Simulation summary

Se substituting for As in Cs2GeAs2 [Ibam] (1 in 12) was studied in hybrid DFT (HSE06), where its lattice constant a equals 7.713 Å, its lattice constant b equals 14.68 Å, its lattice constant c equals 6.711 Å, its mean distance from the doped site to its 2 nearest neighbours equals 2.836 Å and its change in volume per atom equals 0.745 %.

Within DFT (r2SCAN), an In_{Ge} center in tetragonal BeGeHgSe4 [I-4] (on 1 of 5 sublattice sites) is found to have a lattice constant a of 5.725 Å, a lattice constant c of 10.51 Å, a mean distance from the doped site to its 4 nearest neighbours of 2.585 Å and a change in volume per atom of 1.312 %.

Within r²SCAN+rVV10, a Fe_{Se} center (site 1 of 2) in epsilon-InSe (on 1 of 16 sublattice sites) is found to have a lattice constant a of 4.018 Å, a lattice constant c of 16.29 Å, a mean distance from the doped site to its 3 nearest neighbours of 2.778 Å and a change in volume per atom of -3.349 %.

A Cu_{Rh} center (14-fold site) in tetragonal B2FeRh5Sc2 [P4/mbm] (on 1 of 20 sublattice sites) was studied in DFT (PBEsol), where its lattice constant a equals 9.142 Å, its lattice constant c equals 3.062 Å, its mean distance from the doped site to its 2 nearest neighbours equals 2.180 Å and its change in volume per atom equals -0.272 %.

Within DFT (r2SCAN), cubic AgScZn2 [F-43m] is found to have a lattice constant a of 6.425 Å.

Within DFT (r2SCAN), monoclinic Al3As7Ga2In2 [Cm] is found to have a lattice constant a of 7.097 Å, a lattice constant b of 4.097 Å and a lattice constant c of 23.59 Å.

A S_{O} center in rhombohedral NOZr6 [R32] (on 1 of 4 sublattice sites) was studied in DFT (r2SCAN) (remark: doubtful: a label or description may not fit the structure that was computed), where its lattice constant a equals 5.688 Å, its lattice constant c equals 31.88 Å, its mean distance from the doped site to its 6 nearest neighbours equals 2.472 Å and its change in volume per atom equals 2.638 %.

Within DFT (r2SCAN), orthorhombic As3TeY4 [Pmmm] is found to have a lattice constant a of 4.161 Å, a lattice constant b of 5.919 Å and a lattice constant c of 8.383 Å.

Within DFT (r2SCAN), Tl substituting for In in chalcopyrite CuInS2 [I-42d] (25% Tl) is found to have a lattice constant a of 5.550 Å, a lattice constant c of 11.17 Å, a mean distance from the doped site to its 4 nearest neighbours of 2.580 Å and a change in volume per atom of 1.353 %.

A Pb_{Al} center in rhombohedral AlIn2N4Sc [R3m] (on 1 of 4 sublattice sites) was studied in DFT (r2SCAN), where its lattice constant a equals 3.223 Å, its lattice constant c equals 31.33 Å, its mean distance from the doped site to its 6 nearest neighbours equals 2.341 Å and its change in volume per atom equals 4.688 %.

Within r²SCAN+D3(BJ), a P_{Se} center (site 2 of 2) in trigonal S4Se2Ti3 [P3m1] (on 1 of 8 sublattice sites) is found to have a lattice constant a of 3.434 Å, a lattice constant c of 17.36 Å, a mean distance from the doped site to its 3 nearest neighbours of 2.452 Å and a change in volume per atom of -1.302 %.

double perovskite Ba2O6OsY was studied in DFT (r2SCAN) (remark: not the ground state), where its lattice constant a equals 8.376 Å. Experimentally, it has a = 8.351 Å (295 K, synchrotron powder X-ray diffraction).

A Pb_{Ag} center in tetragonal Ag4LaMg8 [I4/mmm] (6.25% Pb-doped) was studied in DFT (r2SCAN), where its lattice constant a equals 9.936 Å, its lattice constant c equals 5.641 Å, its mean distance from the doped site to its 10 nearest neighbours equals 3.026 Å and its change in volume per atom equals 1.221 %.

N substituting for S (site 3 of 4) in Ti2Sn2S5Se3 [Cm] (1 in 10) was studied in DFT (r2SCAN), where its lattice constant a equals 12.38 Å, its lattice constant b equals 7.364 Å, its lattice constant c equals 7.038 Å, its mean distance from the doped site to its 3 nearest neighbours equals 2.047 Å and its change in volume per atom equals -2.789 %.

Within DFT (PBEsol), a Sb_{Si} center in trigonal Fe2Si [P-3m1] (on 1 of 12 sublattice sites) is found to have a lattice constant a of 3.912 Å, a lattice constant c of 4.823 Å, a mean distance from the doped site to its 8 nearest neighbours of 2.475 Å and a change in volume per atom of 2.488 %.

tetragonal CuFSSr [P4/nmm] was studied in hybrid DFT (HSE06), where its lattice constant a equals 3.957 Å, its lattice constant c equals 8.691 Å, its density equals 4.934 g/cm³, its mean distance to the nearest neighbour equals 2.444 Å and its shortest distance between two atoms equals 2.428 Å. Experimentally, it has a = 3.956, c = 8.659 Å (diffraction).

Within DFT (r2SCAN), a Zr_{Ta} center (site 1 of 3) in tetragonal ordered Ta0.875Nb0.125 [I4/mmm] (3.57% Zr-doped) is found to have a lattice constant a of 4.686 Å, a lattice constant c of 13.25 Å, a mean distance from the doped site to its 8 nearest neighbours of 2.921 Å and a change in volume per atom of 0.851 %.

Within hybrid DFT (HSE06), Mg2CdZn4O7 [R3m] is found to have a lattice constant a of 3.266 Å and a lattice constant c of 56.65 Å.

A Se_{S} center (site 2 of 2) in monoclinic Al2BrClS2 [Cm] (on 1 of 12 sublattice sites) was studied in r²SCAN+D3(BJ), where its lattice constant a equals 13.93 Å, its lattice constant b equals 3.683 Å, its lattice constant c equals 6.613 Å, its mean distance from the doped site to its 3 nearest neighbours equals 2.420 Å and its change in volume per atom equals 0.817 %.

A Mn_{Cd} center in hexagonal CdSe (on 1 of 18 sublattice sites) was studied in DFT (r2SCAN), where its lattice constant a equals 4.330 Å, its lattice constant c equals 7.061 Å, its mean distance from the doped site to its 4 nearest neighbours equals 2.553 Å and its change in volume per atom equals -0.706 %.

CaPdAs2 [Cmcm] was studied in DFT (r2SCAN), where its lattice constant a equals 4.263 Å, its lattice constant b equals 16.69 Å, its lattice constant c equals 4.684 Å, its density equals 5.907 g/cm³, its mean distance to the nearest neighbour equals 2.640 Å and its shortest distance between two atoms equals 2.466 Å.

A Hg_{Cd} center (site 1 of 3) in monoclinic ordered Cd0.75Zn0.25Te [Pm] (on 1 of 12 sublattice sites) was studied in DFT (r2SCAN), where its lattice constant a equals 7.480 Å, its lattice constant b equals 4.539 Å, its lattice constant c equals 7.898 Å, its mean distance from the doped site to its 4 nearest neighbours equals 2.827 Å and its change in volume per atom equals 0.051 %.

A Fe_{Cd} center in rhombohedral CCdN2 [R-3m] (on 1 of 13 sublattice sites) was studied in DFT (r2SCAN), where its lattice constant a equals 3.522 Å, its lattice constant c equals 14.52 Å, its mean distance from the doped site to its 6 nearest neighbours equals 2.208 Å and its change in volume per atom equals -1.610 %.

Rb replacing K in scheelite-type potassium tetraoxoruthenate(VII) (1-in-4 replacement) was studied in DFT (r2SCAN), where its lattice constant a equals 5.691 Å, its lattice constant c equals 12.78 Å, its mean distance from the doped site to its 8 nearest neighbours equals 2.878 Å and its change in volume per atom equals 2.942 %.

Within hybrid DFT (HSE06), an In_{Nb} center in ferroelectric LiNbO3 [R3c] (on 1 of 8 sublattice sites) is found to have a lattice constant a of 5.139 Å, a lattice constant c of 14.07 Å, a mean distance from the doped site to its 6 nearest neighbours of 2.121 Å and a change in volume per atom of 1.871 %.

Within hybrid DFT (HSE06), a S_{O} center (site 3 of 8) in beta-BiO4Ta (on 1 of 16 sublattice sites) is found to have a lattice constant a of 5.696 Å, a lattice constant b of 7.897 Å, a lattice constant c of 7.743 Å, a mean distance from the doped site to its 2 nearest neighbours of 2.459 Å and a change in volume per atom of 4.054 %.

Within DFT (r2SCAN), a Zn_{Mg} center (4-fold site) in orthorhombic AlBa2In4Mg3 [C222] (on 1 of 9 sublattice sites) is found to have a lattice constant a of 6.794 Å, a lattice constant b of 6.816 Å, a lattice constant c of 12.28 Å, a mean distance from the doped site to its 4 nearest neighbours of 2.768 Å and a change in volume per atom of -1.047 %.

An In_{Ca} center in antiperovskite Ca3OSn (on 1 of 21 sublattice sites) was studied in DFT (r2SCAN), where its lattice constant a equals 4.822 Å, its mean distance from the doped site to its 2 nearest neighbours equals 2.621 Å and its change in volume per atom equals 0.281 %.

Within DFT (r2SCAN), a P_{N} center (site 1 of 8) in monoclinic Al2Ga5InN8 [Cm] (on 1 of 16 sublattice sites) is found to have a lattice constant a of 21.82 Å, a lattice constant b of 3.245 Å, a lattice constant c of 5.657 Å, a mean distance from the doped site to its 4 nearest neighbours of 2.229 Å and a change in volume per atom of 4.121 %.

Within DFT (r2SCAN), a Cu_{Au} center (8-fold site) in monoclinic Au8Ba3Sn3 [C2/m] (6.25% Cu-doped) is found to have a lattice constant a of 17.70 Å, a lattice constant b of 4.679 Å, a lattice constant c of 10.05 Å, a mean distance from the doped site to its 8 nearest neighbours of 2.902 Å and a change in volume per atom of -0.647 %.

Within hybrid DFT (HSE06), a Mn_{Si} center in beta-O7Si2Y2 [C2/m] (on 1 of 6 sublattice sites) is found to have a lattice constant a of 6.910 Å, a lattice constant b of 8.992 Å, a lattice constant c of 4.791 Å, a mean distance from the doped site to its 4 nearest neighbours of 1.749 Å and a change in volume per atom of 1.511 %.

Sb substituting for Te (next to 5 Ge and 1 Sn) in Sn3Ge3S2Te4 [Cm] (25% Sb) was studied in DFT (PBEsol), where its lattice constant a equals 22.04 Å, its lattice constant b equals 4.110 Å, its lattice constant c equals 7.448 Å, its mean distance from the doped site to its 6 nearest neighbours equals 2.918 Å and its change in volume per atom equals -1.713 %.